DFT results

PBEsol predicts that Bi2RuAlO6 (C2/m) (remark: doubtful) has a largest on-site spin moment of 0.544 μB.
HSE06@PBE predicts that orthorhombic Nb3O7F (Cmmm, No. 65) has a calculated energy gap of 3.5 eV. Experiment gives it a band gap of 3.39 eV (powder, UV-Vis diffuse reflectance).